Simulation summary

[DFT (PBEsol)] trigonal MoReS2Se2 in P3m1: electronic DOS in a window of about ±0.2 eV centered on the Fermi energy = 0.473 states/eV per atom
[r2SCAN meta-GGA] orthorhombic TaWMo2P4 in Pmm2: formation energy = -0.7 eV per atom
[PET-MAD-S 1.6 (machine-learned potential)] orthorhombic Sn3Se2Te in Immm: formation energy = -0.4 eV per atom
[DFT (PBEsol)] Si5Ge3 in P-43m (remark: without LO-TO splitting): highest-frequency Γ mode without LO–TO splitting = 466 cm⁻¹
[DFT (PBEsol)] 4H-SiC, uniaxial strain ε = +1% along [0001]: average transverse strain = -0.090 %
[DFT-LDA] monoclinic Hf3IrSi4 in Pm: formation energy = -0.7 eV per atom
[DFT (PBE)] AsSbSTe2, two-dimensional crystal, both in-plane lattice constants changed by +1%: mean nearest-neighbour (NN) spacing = 2.875 Å, out-of-plane distance between the outermost atoms = 6.605 Å, smallest first-neighbour distance of antimony = 2.911 Å, longest Sb bond length in the first coordination shell = 2.975 Å
[Stillinger-Weber (force field)] Cd2HgSTe2 in P3m1: volume per atom = 31 Å^3/atom
[r2SCAN meta-GGA] hexagonal MnSi in P63/mmc, initial structure: NiAs type: magnetization M = 1.0 μ_B/atom; vs measured: MnSi (phase not stated): saturation moment per atom 0.2 μB (helimagnet, moments aligned by field)
[DFT (PBEsol)] In2GeSiO7 in Cm, +6.75% shear strain between [001] and [010] (remark: doubtful): harmonic average of the effective mass of holes over crystal directions = 2.592 m₀
[PET-MAD-S 1.6 (machine-learned potential)] tetragonal GeSnSTe in P4/mmm, under 4 GPa: volume per atom = 25 Å^3/atom
[optB88-vdW] rocksalt TiN in Fm-3m: electronic DOS in a window of about ±0.2 eV centered on the Fermi energy = 0.429 states/eV per atom, mean Fermi speed = 6.915 10⁵ m/s, modulus of rigidity (Hill average) = 190.6 GPa, VRH Young's modulus = 467.1 GPa, C11 = 592.0 GPa, C12 = 128.8 GPa; vs measured: shear modulus 192 GPa (cubic), Young's modulus 450 GPa (298 K), C11 625 GPa (cubic), C12 165 GPa (cubic)
[HSE03] monoclinic Sc4AlGaN6 in C2, with the lattice vectors of Sc4AlInN6: calculated band gap Eg = 1.7 eV
[PET-OMAD-S (machine-learned potential)] tetragonal ScSnSe2I in I-4m2, uniaxial strain ε = +2% along [001]: volume per atom = 33 Å^3/atom
[r2SCAN meta-GGA] rhombohedral GeSi2N4 in R3m, under 4 GPa: calculated band gap Eg = 3.2 eV
[DFT (PBE)] BC8 Si, under 1.5 GPa: lowest zone-center optical phonon frequency (negative if imaginary) = 154.5 cm⁻¹
[PET-OMat-S (machine-learned potential)] rutile SnO2: volume per atom = 13 Å^3/atom; vs measured: volume 11.92 Å³/atom (diffraction)
[PW91] HfO2 in P42/nmc: calculated band gap Eg = 4.7 eV; vs measured: HfO2 (phase not stated): band gap 5.6 eV (approximate, gate dielectric)
[WC] tetragonal CdZnS2 in P-4m2: calculated min. direct gap = 1.327 eV
[PET-OMat-S (machine-learned potential)] tetragonal TiWRuCu in P4mm: modulus of rigidity (Hill average) = 79.98 GPa, VRH Young's modulus = 211.0 GPa, C11 = 276.3 GPa, C12 = 185.5 GPa, C13 = 156.0 GPa, C33 = 224.3 GPa
[PBE+U] Zn2Cr3SbO8 in C2/m: lattice parameter a = 10.51 Å, lattice parameter b = 6.100 Å, cell parameter along the c axis = 6.262 Å, lattice angle β of the conventional cell = 124.0 °
[HSE06 hybrid DFT] monoclinic In3TeSeS in Cm, -1% biaxial strain parallel to (100) (remark: doubtful: the step to a band edge, which was taken from another method's bands, may not hold here): calculated band gap Eg = 0.9 eV
[DFT (PBEsol)] orthorhombic NbTi3O8 in Immm, -1.5% biaxial strain parallel to (001): longest Ti bond length in the first coordination shell = 1.993 Å, perpendicular strain ε⊥ along the (001) normal = 0.641 %
[PBE0@PBE] cubic Mg3CdS4 in P-43m, -1.5% biaxial strain parallel to (111): calculated min. direct gap = 4.460 eV